Computed values

Crystal	Symmetry	System	Functional	Remark	CBM depth below vacuum [eV]	experimental value
S3 Se1 W2	P2/m	nanosheet, number of layers: 2	LDA	-	3.90	-
lithium zirconium nitride	P-3m1	(10-11) face, 10.0 Å thick layer	PBE	-	2.29	-
Ga4 In1 Sb5	R3m	(11-20) face, 8.8 Å thick layer	RPBE	-	3.61	-
Ge1 Si1	P-6m2	(0001) face, H-capped slab of thickness 6.5 Å	HSE06@PBE	-	3.22	-
α-SnSe	Pnma	sheet, 2 layers	PBE	-	3.69	SnSe (orthorhombic (GeS-type, Pnma)): electron affinity = 4.03 eV ((100) face, photoemission plus optical absorption)
MoSeTe	P63mc	sheet, 2 layers	LDA	doubtful	3.63	-
Hf3 S4 Se2	C2/m	nanosheet, 1-layer slab	PBE+D3(BJ)	-	5.06	-
cubic gallium monophosphide	-	(110) face, 7.8 Å thick layer	PBE	-	4.08	electron affinity = 3.45 eV (single crystal, (110) face, cleaved surface, approximate preliminary value, photoemission)
K1 Mg1 Sb1	P63mc	(10-10) face, 4.2 Å thick layer	r²SCAN	-	2.33	-
Mg2 O3 Zn1	C2/m	(010) face, 9.1 Å thick layer	PBE+D3(BJ)	-	3.86	-
CdCl2-type cobaltous chloride	-	nanosheet, number of layers: 2	PBE	-	5.85	-
Cd1 Hg1 S2	Pmn21	(100) face, 4.2 Å thick layer	RPBE	-	3.80	-
Ga4 S2 Se1 Te1	-	neutral tellurium antisite on the selenium site in a sheet, 32-atom simulation cell	PBEsol	doubtful	4.17	-
paraguanajuatite (dibismuth triselenide)	-	nanosheet, number of layers: 3	LDA	-	5.44	-
Al5 Ga3 Se4 Te4	-	neutral aluminum antisite on the gallium site (next to 1 Al and 3 Se) in a sheet, 32-atom simulation cell	PBEsol	-	3.85	-
Cd1 H2 Sn1 Sr1	P3m1	(11-20) face, 14.2 Å thick layer	RPBE	-	3.33	-
Hg1 S1 Te1 Zn1	R3m	(11-20) face, 8.6 Å thick layer	PBE+D3	-	4.01	-
C1 La1 Li3 Se1	P3m1	(11-20) face, 8.1 Å thick layer	PBE	-	2.10	-
Hf2 Se6 Zr1	P-31m	nanosheet, number of layers: 2	PBE0@PBE	-	4.44	-
magnesium titanium trioxide	-	(0001)-oriented film, roughly 9 angstroms thick	PBE	-	2.21	-
MgSiO3	-	(100) film, about 12 Å thick (on the ordered crystal's own axes), with Se for the outermost O	PBEsol	-	3.26	-
Pt4SSe7	Pm	sheet, 2 layers	r2SCAN+rVV10	doubtful	4.82	-
Ge1 S2 Se2 Sn1	-	nanosheet	HSE06@PBE	doubtful	5.26	-
Cd1 Na1 Sb1	Pnma	(010) face, 7.1 Å thick layer	r²SCAN	-	3.55	-